Calculated properties

Compound & Space group & System & observed & Functional & Remark & Result \\
\hline
NbTiSi₂ & Cmmm & +1.2% (001) biaxial strain & - & PBE & - & volume 16 Å³/atom \\
Al₂GaN₃ & P3m1 & -2% (0001) biaxial strain & - & GLLB-SC & - & mean electron mass 0.32 m_e \\
ordered In₀.₈Al₀.₂P₀.₄Sb₀.₆ & R3m & +0.75% (0001) biaxial strain & - & PBEsol & - & volume 30 Å³/atom \\
chalcopyrite AlAgSe₂ & - & under 6 GPa & - & PBE & without LO-TO splitting & top optical phonon 381 cm-1 \\
CaHfAu10 & P6/mmm & - & - & revTPSS & doubtful: it includes the strain energy of another functional's geometry & energy of formation -0.1 eV/atom \\
MoNaO₂ & R3̄m & +1.5% (112̄0) biaxial strain & - & LDA & - & density of states within about 0.2 eV of the Fermi level 0.269 states/eV per atom; mean Fermi velocity 6.202 10⁵ m/s \\
MnP-type IrSi & Pnma & +6.75% [100]/[010] shear strain & - & PBE & - & density of states within about 0.2 eV of the Fermi level 0.391 states/eV per atom; energy relative to the unstrained cell 18.71 meV/atom; shear stress 5.877 GPa \\
Zr10AlGaSb6 & P-31m & - & - & r2SCAN & - & volume 21 Å³/atom \\
Ti₃SrPb₂O₉ & Amm2 & with the lattice vectors of Ba₂SrTi₃O₉ & - & mBJ & - & mean electron mass 1.05 m_e \\
FeZrH₂ & Cmcm & - & - & MACE-MPA-0 (machine-learned potential) & - & volume 9 Å³/atom \\
ordered In₀.₅Ga₀.₅AlO₃ & Cm & uniaxially strained by +1% along [100] & - & MACE-MPA-0 (machine-learned potential) & - & volume 12 Å³/atom \\
CdS & P3m1 & - & CdS (F-43m): volume 24.81 Å³/atom (diffraction) & Stillinger-Weber (force field) & - & volume 25 Å³/atom \\
Ba2ZrTiO6 & P4/mmm & -3% biaxial strain in the (110) plane & - & rigid-ion Morse (force field) & - & volume 13 Å³/atom \\
Sn₂BiAuO₆ & Pmm2 & - & - & PBE & - & energy of formation -1.0 eV/atom \\
Y & Im3̄m & under 6 GPa & - & PBE & - & density of states within about 0.2 eV of the Fermi level 2.312 states/eV per atom; mean Fermi velocity 2.953 10⁵ m/s; enthalpy relative to the hcp structure 118.2 meV/atom \\
ordered In₀.₅Al₀.₅Bi & P4̄m2 & +2.4% (001) biaxial strain & - & PBE & - & energy relative to the unstrained cell 6.123 meV/atom; mean in-plane stress, positive in tension 1.080 GPa \\